| crystal | symmetry | system | method | remark | work function [eV] | experiment |
|---|---|---|---|---|---|---|
| 1T'-molybdenum ditelluride | - | 2D sheet, N = 2 layers | r2SCAN meta-GGA | - | 4.57 | MoTe2 (1T' (monoclinic), P21/m): work function 4.5 eV (film, UPS) |
| TiHfN | Pmn2_1 | (100) facet, 6.3 Å thick film | DFT (PBE) | - | 3.26 | - |
| ZrSeTe | P3m1 | 2D sheet, N = 2 layers | DFT (PBE) | doubtful | 4.94 | - |
| GeSi4C | P3m1 | (11-20) facet, 7.3 Å thick film | r2SCAN meta-GGA | - | 4.96 | - |